Simulation summary

Within PBEsol, Ga2PAs (#156) is found to have a volume of 21.3 Å³/atom.
cubic BaTiO3 (Pm-3m) (+1% uniaxial strain along [110]) was studied in PW91+U, where its electron effective mass equals 0.67 m_e. When unstrained BaTiO3 (phase not stated) is measured, the electron mass is 10 m_e (smallest effective mass, slightly oxygen-deficient).
Within PBEsol, a two-dimensional (2D) nanosheet of germanium monotelluride (remark: without LO-TO splitting) is found to have a highest zone-center phonon of 204 cm-1.
Within LDA, Mg3SSe2 (#164) is found to have an electron effective mass of 0.29 m_e.
Within revPBE+D3(BJ), La2CuGa (#123) is found to have a density of states within about 0.2 eV of the Fermi level of 0.933 states/eV per atom and a mean Fermi velocity of 3.133 10⁵ m/s.
Within PBEsol, Ti8C5 (#166) ((0001) plane strained biaxially by +0.5%) is found to have a strain normal to the (0001) plane of -0.279 %.
Li2PtP2O7 (Imma) was studied in PBE+U, where its calculated smallest direct gap equals 0.950 eV.
WMoSe3Te (#156) was studied in LDA, where its volume equals 20.4 Å³/atom.
cadmium germanium phosphide (#122) (constrained to the CdGeAs2 lattice) was studied in LDA, where its calculated band gap equals 0.00 eV. In the lab, unstrained CdGeP2 (chalcopyrite, I-42d) shows a band gap of 1.8 eV (298 K).
BaSr2Ti3O9 (#123) (uniaxial strain ∥ [110]: +1.5%) was studied in LAK, where its hole mass (harmonic mean over directions) equals 1.219 m_e.
YFe4Al8 (#139) (+1.6% (001) biaxial strain, out-of-plane dimension fixed) was studied in PBEsol (remark: doubtful), where its energy relative to the unstrained cell equals 7.103 meV/atom.
wurtzite gallium(III) phosphide was studied in r²SCAN (remark: doubtful: it includes the strain energy of another functional's geometry), where its energy relative to the zinc blende structure equals 9.47 meV/atom.
CaCl2-type CaBr2 (Pnnm) (-1% uniaxial strain along [010]) was studied in PBEsol, where its volume equals 31.9 Å³/atom. In the lab, unstrained CaBr2 (Pnnm) shows a volume of 32.74 Å³/atom (diffraction).
Within PBE, cubic antiperovskite Ca3PbO is found to have a volume of 23.7 Å³/atom. In the lab, Ca3PbO (Pm-3m) shows a volume of 22.77 Å³/atom (diffraction).
Within MACE-MPA-0 (machine-learned potential), Ba3SrSn4O12 (#25) (+2.4% axial strain along [100] at fixed cross-section) is found to have an energy relative to the unstrained cell of 5.944 meV/atom and a uniaxial stress, positive in tension of 5.358 GPa.
ReSb4 (#2) ((100) plane strained biaxially by +1%) was studied in PET-OMat-S (machine-learned potential), where its energy relative to the unstrained cell equals 2.283 meV/atom and its mean in-plane stress, positive in tension equals 1.349 GPa.